Computed values

compound; space group; case; method; volume [Å^3/atom]; observed
Nb2AsP; Imm2; -; DFT (PBE); 16.8; -
CdMg3Se2S2; Pm; m/n superlattice, m = 2, n = 2; DFT (PBEsol); 24.8; -
Mo6SiGe; Pm-3; m/n superlattice, m = 1, n = 1; PET-OMat-S (machine-learned potential); 15.0; -
rock-salt CsCl; Fm-3m; -; PET-OMAD-S (machine-learned potential); 40.9; volume 43.24 Å³/atom (diffraction)
TaSF2; P4/mmm; -; DFT (PBEsol); 19.1; -
NaAgSe; P4/mmm; m/n superlattice, m = 2, n = 2; DFT (PBEsol); 22.9; -
TiTa2VC2; Pm; -; PET-MAD-S 1.6 (machine-learned potential); 12.9; -
TaNbRe2; C2/m; -; DFT (PBEsol); 15.9; -